First-principles data

Q: What does DFT-r2SCAN give for CuPdF4 (C2/m)?
A: The theoretical lowest direct bandgap is 1.15 eV.

Q: What does DFT-r2SCAN give for F4SrZn (I4_1/a)?
A: The cell volume per atom is 14.4 A^3/atom.
In the lab, F4SrZn (I41/a) shows a volume of 14.42 Å³/atom (diffraction).

Task: estimate the r²SCAN+rVV10 result for a (100) slab of antimony(V) fluoride (SbF5) (C2/c).
Answer: γ_surf 0.14 J m⁻²

Q: What does r²SCAN with spin-orbit coupling, ΔSCF scaled to measurement give for Ga11La6O28Ta (C2)?
A: The E_abs(Bi³⁺, A band) is 4.06 eV.

Task: estimate the DFT-r2SCAN result for a (20-3) slab of LaO9Sb3 (P2_1/m).
Answer: γ_surf 1.22 J m⁻²

Q: What does DFT-r2SCAN give for NiAs-type aluminium arsenide (P6_3/mmc)?
A: The theoretical bandgap is 0.00 eV.
In the lab, AlAs (F-43m) shows a band gap of 2.16 eV (approximate).

Task: estimate the DFT-r2SCAN result for HfNi2Si (P6_3/mmc).
Answer: cell volume per atom 13.4 A^3/atom

Q: What does DFT-r2SCAN give for a (11-23) slab of Hf3OZr (R3)?
A: The γ_surf is 2.07 J m⁻².

Q: What does DFT-r2SCAN give for the (114) surface of TiW3 (Immm)?
A: The γ_surf is 3.42 J m⁻².

Task: estimate the DFT-r2SCAN result for FeNi8 (I4/mmm).
Answer: crystal elongation from the Wulff construction 1.007, flatness of the Wulff construction 1, Wulff area fraction of the main facet family 58 %, area-weighted mean surface energy from the Wulff construction 2.37 J m⁻², nanoparticle formation energy (size 5 nm) 0.140 eV atom⁻¹ and Wadell sphericity of the Wulff polyhedron 0.94

Task: estimate the r²SCAN+rVV10 result for Cd4HgTe5 (I-4m2).
Answer: bulk modulus B 43 GPa

Task: estimate the DFT-HSE06 result for CrMo5O72Y36 (P-1).
Answer: theoretical Eg^SOC 2.05 eV